Simulation summary

| Crystal | Symmetry | expt. | Method | T_c (isotropic Migdal–Eliashberg) [K] |
|---|---|---|---|---|
| LaNiSi (lanthanum nickel silicide) | I4₁md | superconducting temperature = 1.23 K | isotropic Eliashberg theory in PBEsol | 3.3 |
| CaSnH (calcium tin hydride) | P4/nmm | - | isotropic Eliashberg theory in PBEsol | 0.2 |
| intermetallic Li₅Pd₄ | P3̄m1 | - | isotropic Eliashberg theory in PBEsol | 0.0 |
| Li2CdTl | Fm-3m | - | isotropic Eliashberg theory in PBEsol | 1.1 |
| intermetallic Rh₄Hg₃Sn | Im3̄m | - | isotropic Eliashberg theory in PBEsol | 0.0 |
| La₂Ir₂I (lanthanum iridium iodide) | R3̄m | - | isotropic Eliashberg theory in PBEsol | 0.3 |
| intermetallic BaCuAg | P6̄m2 | - | isotropic Eliashberg theory in PBEsol | 0.0 |
| Hf2Cu | I4/mcm | - | isotropic Eliashberg theory in r²SCAN | 7.8 |
| SrZnSi₂ (strontium zinc silicide) | Cmcm | - | isotropic Eliashberg theory in PBEsol | 0.9 |
| intermetallic Ti₆IrPb | Pm3̄ | - | isotropic Eliashberg theory in PBEsol | 4.4 |
| intermetallic Pt₇Al | Fm3̄m | - | isotropic Eliashberg theory in PBEsol | 0.5 |
| La4Th | I4/m | - | isotropic Eliashberg theory in PBEsol | 10.7 |
| intermetallic NaAgIn₄Sn | P4/mmm | - | isotropic Eliashberg theory in PBEsol | 2.7 |
| ThRh₄Si₆ (thorium rhodium silicide) | P6̄m2 | - | isotropic Eliashberg theory in PBEsol | 3.0 |
| intermetallic Ta₂Nb | Fmmm | - | isotropic Eliashberg theory in PBEsol | 9.7 |
| CuS₂ (copper sulfide) | R3̄m | CuS2 (Pa-3): superconducting temperature = 1.53 K | isotropic Eliashberg theory in PBEsol | 0.6 |
| intermetallic Ti₅Tc₂Zn | P4/mmm | - | isotropic Eliashberg theory in PBEsol | 5.2 |
| ScZrN₂ (scandium zirconium nitride) | R3̄m | - | isotropic Eliashberg theory in PBEsol | 2.0 |
| intermetallic Lu₂RuIn | P4/mmm | - | isotropic Eliashberg theory in PBEsol | 0.0 |
| Heusler ScPd₂Sn | Fm3̄m | superconducting temperature = 2.25 K (by transport measurements) | isotropic Eliashberg theory in PBEsol | 2.4 |
| intermetallic Li₂PdPb | F4̄3m | - | isotropic Eliashberg theory in PBEsol | 0.4 |
| intermetallic TiW₂ | I4/mmm | - | isotropic Eliashberg theory in PBEsol | 1.7 |
| CuTe (copper telluride) | P3̄m1 | - | isotropic Eliashberg theory in PBEsol | 0.4 |
| La₃Ge (lanthanum germanide) | Cmcm | - | isotropic Eliashberg theory in PBEsol | 5.8 |